revTPSS predicts that Rb(H₂SeO₃)(HSeO₃) (space group No. 19) has a theoretical minimum direct band gap of 4.34 eV. In experiments on it, the optical gap is 4.84 eV (single crystal, 293 K, optical absorption edge).
HSE06 with spin-orbit coupling predicts that α-MgH₂ (space group No. 136) (at the r2SCAN geometry) has a theoretical minimum direct band gap of 5.78 eV.
G0W0 from r²SCAN, plus r²SCAN's shift by spin-orbit coupling predicts that NaSb (space group P21/c) (on the r2SCAN+rVV10 structure) has a theoretical minimum direct band gap of 1.29 eV. Measurements on NaSb (P21/c) find a band gap of 0.8 eV (monoclinic, approximate).
r²SCAN0 predicts that α-MnS (space group No. 225) (at the r2SCAN geometry) has a theoretical minimum direct band gap of 4.74 eV.
HSE06+D3 gives perovskite KMgF₃ (space group No. 221) a theoretical minimum direct band gap of 10.05 eV.
G0W0 from PBE gives AgTe (space group No. 62) (structure from r2SCAN with the rVV10 vdW correction) a theoretical minimum direct band gap of 0.67 eV. In the lab, AgTe (Pnma) shows a band gap of 0.73 eV (orthorhombic).
revTPSS gives SrHI₃O₉ (space group No. 14) a theoretical minimum direct band gap of 3.28 eV.
QSGW with the vertex gives Ba₂BiInS₅ (space group No. 36) (structure from r2SCAN with the rVV10 vdW correction) a theoretical minimum direct band gap of 3.25 eV.
rVV10 gives Na₂ZnGe₂Se₆ (space group No. 140) a theoretical minimum direct band gap of 1.09 eV.
PBE0 gives Ga₂Sn₂S₅ (space group No. 33) (at the r2SCAN geometry) a theoretical minimum direct band gap of 3.02 eV.
PBE0 predicts that CaAlSiN₃ (space group No. 9) (at the r2SCAN geometry) has a theoretical minimum direct band gap of 5.50 eV. In experiments on CaAlSiN3 (orthorhombic, Cmc21), the band gap is 4.91 eV.
G0W0 from r²SCAN gives PdSe (space group P42/mbc) (on the r2SCAN structure) a theoretical minimum direct band gap of 0.80 eV.
DFT-r2SCAN gives CdSiO₃ (space group No. 14) a theoretical minimum direct band gap of 3.35 eV. In experiments on it, the band gap is 5.1 eV (powder, 10 K, synchrotron UV-VUV luminescence excitation edge).
DFT-HSE06 gives Ba₅In₄Te₄S₇ (space group No. 44) a theoretical minimum direct band gap of 2.09 eV. Experiment gives it a band gap of 2.13 eV (optical absorption edge).
B3LYP predicts that Cu₂MgSiS₄ (space group No. 31) (at the r2SCAN geometry) has a theoretical minimum direct band gap of 3.43 eV. When Cu2MgSiS4 (Pmn21) is measured, the optical gap is 3.2 eV (at an unstated temperature, by diffuse reflectance).
DFT-HSE06 gives rock-salt SrS (space group No. 225) a theoretical minimum direct band gap of 3.98 eV. In experiments on it, the smallest direct gap is 4.83 eV (NaCl structure, 2 K, at X).
r²SCANh gives Nb₃Se₅Cl₇ (space group No. 11) (structure from r2SCAN with the rVV10 vdW correction) a theoretical minimum direct band gap of 1.97 eV. When it is measured, the band gap is 1.49 eV (monoclinic, 300 K).
HSE06+D3 gives alpha-Bi₂Mo₃O₁₂ (remark: D3 may have made this false) a theoretical minimum direct band gap of 3.78 eV. Measurements on Bi2Mo3O12 (P21/c) find a band gap of 2.88 eV.
G0W0 from r²SCAN, plus r²SCAN's shift by spin-orbit coupling predicts that SrMgF₄ (space group No. 4) (at the r2SCAN geometry) has a theoretical minimum direct band gap of 11.58 eV.
r²SCAN0 gives BaLa₂In₂Se₇ (space group No. 55) (structure from r2SCAN with the rVV10 vdW correction) a theoretical minimum direct band gap of 2.44 eV.
G0W0 from r²SCAN gives Cs₂Ag₂TiS₄ (space group No. 132) (structure from r2SCAN with the rVV10 vdW correction) a theoretical minimum direct band gap of 3.30 eV.
rVV10 predicts that SrMgSnSe₄ (space group No. 43) has a theoretical minimum direct band gap of 1.55 eV.
B3LYP gives sulvanite-type Cu₃NbS₄ (at the r2SCAN geometry) a theoretical minimum direct band gap of 3.50 eV.
optB86b-vdW predicts that Ba₅Nb₄O₁₅ (space group No. 164) has a theoretical minimum direct band gap of 2.78 eV. When it is measured, the smallest direct gap is 3.9 eV (powder, diffuse reflectance).